| formula | symmetry | system | method | remark | volume [Å³/atom] | measured |
|---|---|---|---|---|---|---|
| ordered Hf0.5Zr0.5W0.5Mo1.5 | R3m, #160 | - | PET-OMat-S (machine-learned potential) | - | 18.3 | - |
| rock-salt zirconium nitride | Fm-3m, #225 | - | LDA | - | 11.6 | volume 11.99 Å³/atom (diffraction) |
| LaNiLi | P-62m | -2.4% uniaxial strain along [0001] | GGA-PBE | - | 20.7 | - |
| I7Nb3Se | P63mc, #186 | pressure: 2 GPa | PET-OMAD-S+D3(BJ) (machine-learned potential) | - | 26.5 | - |
| MnV3 | Cmmm, #65 | - | PBE+rVV10L | - | 12.5 | - |
| ordered BeI1.25Br0.75 | P1, #1 | -1% biaxial strain parallel to (001) | PBE+D3(BJ) | - | 30.7 | - |
| ZrTiC2 | P4/mmm | - | GGA-PBEsol | - | 11.4 | - |
| C3HfTa2 | C2/m, #12 | uniaxial [010] strain of -3% | GGA-PBE | - | 11.4 | - |
| platinum diarsenide | P-3m1, #164 | C2/m before relaxation | PBE+D3(BJ) | - | 18.0 | PtAs2 (Pa-3): volume 17.70 Å³/atom (diffraction) |
| PbO | Cmce | - | r2SCAN+rVV10 | doubtful | 18.1 | PbO (P4/nmm): volume 19.88 Å³/atom (300 K, diffraction) |
| chromium(II) oxide | P42/mmc, #131 | - | r²SCAN | - | 11.6 | - |
| ordered In0.5Sc0.5N | P3m1, #156 | -1% biaxial strain parallel to (0001) | PET-MAD-S 1.6 (machine-learned potential) | - | 14.9 | - |
| ordered W0.75Mo0.25S2 | P-6m2, #187 | -1.5% biaxial strain parallel to (0001) | PBE+D3(BJ) | - | 16.9 | - |
| ordered Ba0.5Sr0.5TiO3 | P4/mmm, #123 | uniaxial [001] strain of +1% | GGA-PBEsol | - | 12.3 | - |
| BaCuSeF | P4/nmm | - | WC | - | 19.9 | - |
| AgInNi | P3m1, #156 | uniaxial [1-100] strain of -2% | GGA-PBEsol | - | 15.6 | - |
| Mn3NRu | C2, #5 | - | PET-OMat-S (machine-learned potential) | not the ground state; doubtful: it relaxed to a cell whose proportions differ from the given one's by over 8% | 11.4 | - |
| BaZrS3 | P63/mmc | - | PET-MAD-S 1.6 (machine-learned potential) | - | 25.8 | - |
| PtSe2Te2W | Pm, #6 | - | rev-vdW-DF2 | - | 23.9 | - |
| 1T-SSeSn | - | - | optB88-vdW | - | 25.5 | - |
| Pt2Th | Fd-3m, #227 | - | MACE-MPA-0 (machine-learned potential) | - | 20.0 | - |
| Hg2SeTe | P3m1 | -1.2% uniaxial strain along [11-20] | PET-OMAD-S (machine-learned potential) | - | 31.6 | - |
| In2N4ScY | Cm, #8 | +1% biaxial strain parallel to (100) | GGA-PBE | - | 13.3 | - |
| ReSTe | F-43m, #216 | - | GGA-PBE | - | 22.0 | volume 21.19 Å³/atom (diffraction) |
| Mo4TaW2Zr | R-3m, #166 | - | GGA-PBEsol | - | 16.2 | - |
| GaSn | P63/mmc, #194 | - | LDA | - | 23.0 | - |
| CdCl2GeO2 | Pmm2, #25 | - | PBE+D3(BJ) | - | 17.5 | - |
| ordered Sc0.6Al0.4N | R-3m, #166 | -1.2% biaxial strain parallel to (0001) | PET-OMAD-S+D3(BJ) (machine-learned potential) | - | 9.6 | - |
| berndtite (tin disulfide) | P-3m1, #164 | uniaxial [1-100] strain of +0.5% | PBE+D3(BJ) | - | 22.6 | - |
| CuAu-ordered In0.5Ga0.5Sb | - | - | WC | - | 32.1 | - |
| silicon | - | - | AM05 | - | 20.1 | volume 20.02 Å³/atom (300 K, diffraction) |
| magnesium metasilicate perovskite | - | - | SevenNet-0 (machine-learned potential) | - | 8.4 | volume 8.14 Å³/atom (298 K, diffraction) |